Simulation summary

Ba1 Cl1 Sb1 Sr1 (space group P4/mmm, no. 123), keeping the BaSrAsCl lattice
functional: r²SCAN
elastic constant C33: 147.1 GPa
elastic constant C44: 9.81 GPa
Poisson's ratio (Hill average): 0.302

AlGa$_2$P$_3$ (aluminum gallium phosphide) (space group P3m1, no. 156), keeping the AlGa$_2$As$_3$ lattice
functional: GGA-PBEsol
elastic constant C33: 120.0 GPa
elastic constant C44: 40.75 GPa
Poisson's ratio (Hill average): 0.143
longitudinal speed of sound in a polycrystal: 5.859 km/s
transverse speed of sound in a polycrystal: 3.782 km/s
elastic Debye temperature: 435.9 K

Ge1 Ru4 Si3 (space group R3, no. 146)
functional: GGA-PBEsol
elastic constant C33: 399.6 GPa
elastic constant C44: 96.09 GPa

2H-WSe$_2$
functional: rev-vdW-DF2
elastic constant C33: 50.03 GPa
elastic constant C44: 17.17 GPa
Poisson's ratio (Hill average): 0.201
measured: WSe2 (2H, P63/mmc): C33 = 52.1 GPa (few layers, 300 K, Raman spectroscopy with linear chain analysis), C44 = 18.6 GPa (few layers, 300 K, Raman spectroscopy with linear chain analysis)

Ba$_2$SrZr$_3$O$_9$ (barium strontium zirconium oxide) (space group P4/mmm, no. 123)
functional: GGA-PBE
elastic constant C33: 297.1 GPa
elastic constant C44: 78.20 GPa

HfZrN$_2$ (hafnium zirconium nitride) (space group P-6m2, no. 187)
functional: GGA-PBE
elastic constant C33: 528.3 GPa
elastic constant C44: 113.5 GPa
Poisson's ratio (Hill average): 0.251
longitudinal speed of sound in a polycrystal: 6.635 km/s
transverse speed of sound in a polycrystal: 3.827 km/s
elastic Debye temperature: 553.6 K

TiN (titanium nitride) (space group P6$_3$/mmc, no. 194)
functional: GGA-PBEsol
elastic constant C33: 653.8 GPa
elastic constant C44: 93.84 GPa
Poisson's ratio (Hill average): 0.275
longitudinal speed of sound in a polycrystal: 9.538 km/s
transverse speed of sound in a polycrystal: 5.315 km/s
elastic Debye temperature: 837.8 K
measured: TiN (B1, Fm-3m): Debye temperature = 636 K (calorimetric, computed per mole of metal atoms only, low-temperature specific heat); TiN (Fm-3m): Poisson's ratio = 0.22 (ceramic), longitudinal speed of sound = 9.4 km/s (Brillouin scattering), transverse speed of sound = 5.72 km/s (Brillouin scattering)

intermetallic NbW$_2$Re (space group P4mm, no. 99)
functional: GGA-PBEsol
elastic constant C33: 500.9 GPa
elastic constant C44: 132.2 GPa
Poisson's ratio (Hill average): 0.302
longitudinal speed of sound in a polycrystal: 5.369 km/s
transverse speed of sound in a polycrystal: 2.861 km/s
elastic Debye temperature: 379.0 K